Simulation summary

Calculations on ordered Zr0.5Ti0.5S2 (P-3m1) with HSE06 yield a theoretical widest gap near the Fermi level of 0.758 eV and a theoretical gap between filled and empty levels of 0.758 eV. Calculations on the neutral O self-interstitial in Li16Nb2N8O (R-3) (simulation box of 27 atoms) with HSE06@PBE yield a theoretical widest gap near the Fermi level of 4.165 eV and a theoretical gap between filled and empty levels of 4.165 eV. With HSEsol, we obtain for Cr2O3 (R-3c) a theoretical widest gap near the Fermi level of 4.351 eV, a theoretical gap between filled and empty levels of 4.351 eV and a largest spin moment on one atom of 2.363 μB. In experiments on it, the band gap is 3.3 eV (mostly optical) and the ordered moment is 2.8 μB (corundum, for Cr, neutron diffraction). Calculations on a B-for-S substitution in IrSbS (Pmn21) (1 of 8 replaced) with optB88-vdW yield a theoretical widest gap near the Fermi level of 0.302 eV and a theoretical gap between filled and empty levels of 0.000 eV. With PBE, we obtain for a C-for-S substitution in ordered PbTe0.5S0.5 (R-3m) (-1.5% equibiaxial strain in (0001) ∥ cubic {111}, replacing 1 in every 7) a theoretical widest gap near the Fermi level of 0.329 eV and a theoretical gap between filled and empty levels of 0.000 eV. With HSE06@PBE, we obtain for GaAl3N4 (Pm) a theoretical widest gap near the Fermi level of 4.713 eV and a theoretical gap between filled and empty levels of 4.713 eV. In the lab, GaAl3N4 (alloy, P63mc) shows a band gap of 5.2 eV (film, doped, 295 K, photoluminescence). With HSEsol, we obtain for a Cl-for-O substitution (6-fold site) in double perovskite Sr2NiWO6 (I4/m) (1 of 18 replaced) (remark: doubtful) a theoretical widest gap near the Fermi level of 2.849 eV, a theoretical gap between filled and empty levels of 0.000 eV, a net spin moment of the cell of 5 μB and a largest spin moment on one atom of 1.711 μB. Experimentally, Sr2NiWO6 (I4/m) has an optical gap of 3.17 eV (from a Tauc plot for direct transitions, at room temperature, by diffuse reflectance, on a powder). With RPBE, we obtain for beta-Sn3N4 (P63/m) a theoretical widest gap near the Fermi level of 0.230 eV and a theoretical gap between filled and empty levels of 0.230 eV. When Sn3N4 (γ, spinel, Fd-3m) is measured, the band gap is 1.55 eV. Calculations on ordered Mg0.5Zn0.5O (R-3m) (+2.4% in-plane biaxial strain, (0001)-oriented (pseudocubic {111})) with PBE0 yield a theoretical widest gap near the Fermi level of 4.945 eV and a theoretical gap between filled and empty levels of 4.945 eV. Experiment gives Mg0.5Zn0.5O (alloy) a band gap of 4.5 eV (film). With PBE, we obtain for a Te-for-As substitution in wurtzite BAs (P63mc) (1 of 18 replaced) a theoretical widest gap near the Fermi level of 1.045 eV and a theoretical gap between filled and empty levels of 0.000 eV. Measurements on undoped BAs (cubic (zinc blende), F-43m) find a band gap of 1.82 eV (single crystal, 300 K, UV-visible absorption). With RPBE, we obtain for a Hg-for-Na substitution in nitratine (NaNO3) (1 of 8 replaced) a theoretical widest gap near the Fermi level of 1.434 eV and a theoretical gap between filled and empty levels of 0.286 eV. With HSEsol, we obtain for a neutral vacancy on the S sublattice (site 1 of 3) in ordered MoS0.75Se1.25 (P3m1) (simulation box of 36 atoms) a theoretical widest gap near the Fermi level of 0.294 eV and a theoretical gap between filled and empty levels of 0.294 eV.